KNO3-III
functional: r2SCAN+rVV10
volume: 14.2 Å³/atom
lab value: volume 15.92 Å³/atom (diffraction)